Simulation summary

| crystal | space group | case | method | remark | result | measured |
|---|---|---|---|---|---|---|
| F1 H2 Y1 | P4/mmm | - | DFT-PBE | doubtful | orientationally averaged effective hole mass (harmonic average) 0.716 m₀ | - |
| S4 Se4 Sn3 Ti1 | C2/m | +1.2% [001] uniaxial strain | DFT-PBEsol | - | cell volume per atom 23.9 Å^3/atom | - |
| Ir2NiAgAl4 | Cmmm | - | DFT-r2SCAN | doubtful: it includes the strain energy of another functional's geometry | formation energy from the elements -0.67 eV per atom | - |
| Nb1 O4 Ti1 | R-3m | - | DFT-r2SCAN | - | total magnetic moment per atom 0.17 μ_B/atom | - |
| Hf1 Pt1 Si2 | Pmn21 | under biaxial strain of +3% in the (100) plane | PET-OMat-S (machine-learned potential) | - | strain energy per atom 11.05 meV/atom; average in-plane stress (σ_xx + σ_yy)/2 (tensile > 0) 2.140 GPa | - |
| Ba1 Ca1 O6 Sn2 | Imm2 | - | DFT-PBEsol | - | cell volume per atom 13.4 Å^3/atom | - |
| MgCu3O4 | P-43m | at 16 GPa | DFT (LDA) | - | total magnetic moment per atom 0.00 μ_B/atom | - |
| In2GaAlP4 | R3m | +2.4% uniaxial strain along [11-20] | DFT-PBE | - | theoretical electronic band gap 0.68 eV | unstrained Al0.25Ga0.25In0.5P (alloy, F-43m): band gap 2.25 eV (disordered alloy, at direct-indirect crossover composition) |
| Al2 As1 P1 | P3m1 | cell parameters taken from Ga2PAs | DFT-PBE | - | ε_s 11.0 | - |
| Ge2 Nb1 O6 Zr1 | P4/mmm | - | DFT-PBEsol | - | density of states N(E) averaged over approximately E_F ± 0.2 eV 0.354 states/eV per atom | - |
| Hf1 O4 Sn1 | Cmmm | under biaxial strain of +1.6% in the (010) plane | DFT-PBEsol | - | largest Sn–ligand distance in the first coordination shell 2.116 angstrom; strain perpendicular to the (010) plane -0.492 % | - |
| Ge1 O4 Si1 | F-43m | cell parameters taken from HfSiO4 | HSE06@PBE | - | theoretical electronic band gap 3.19 eV | - |
| PbSi2C2Sn | P3m1 | -2.4% uniaxial strain along [0001] | rSCAN | - | density of states N(E) averaged over approximately E_F ± 0.4 eV 0.234 states/eV per atom | - |
| La1 Na1 O6 Ti1 Zr1 | P2/m | - | DFT-r2SCAN | - | formation energy from the elements -3.35 eV per atom | - |
| Hf1 O4 Zr1 | P21 | under biaxial strain of +2.4% in the (010) plane | SevenNet-l3i5 (machine-learned potential) | - | strain energy per atom 11.39 meV/atom; average in-plane stress (σ_xx + σ_yy)/2 (tensile > 0) 6.533 GPa | - |
| As2 Ga4 P3 Sb1 | R3m | - | DFT-r2SCAN | doubtful: it includes the strain energy of another functional's geometry | formation energy from the elements -0.25 eV per atom | - |
| Sc2Al2Sn | P4/mbm | - | DFT-r2SCAN | - | cell volume per atom 20.7 Å^3/atom | - |
| B2 Ir3 Nd1 | P6/mmm | +1.2% [11-20] uniaxial strain | DFT-PBEsol | - | cell volume per atom 13.4 Å^3/atom | - |
| Mo3 S8 Ta1 | P-6m2 | - | DFT-PBE | doubtful: it includes the strain energy of another functional's geometry | formation energy from the elements -0.90 eV per atom | - |
| La1 O3 Sc1 | P3m1 | - | DFT-r2SCAN | - | orientationally averaged effective hole mass (harmonic average) 1.830 m₀ | - |
| layered LiCoO2 | - | - | PET-OMAD-S (machine-learned potential) | - | cell volume per atom 7.9 Å^3/atom | volume 8.06 Å³/atom (diffraction) |
| F4 Mn1 Zn1 | P4/mmm | - | DFT-PBE | - | total magnetic moment per atom 0.83 μ_B/atom | - |
| C2 Ge1 Sn3 | C2221 | - | MACE-MPA-0 (machine-learned potential) | without LO-TO splitting | highest optical phonon frequency at Γ 484 1/cm | - |
| Mo1 Si8 W3 | C2/m | P = 10 GPa | DFT-PBEsol | - | largest W–ligand distance in the first coordination shell 2.588 angstrom; volumetric change -3.938 % | - |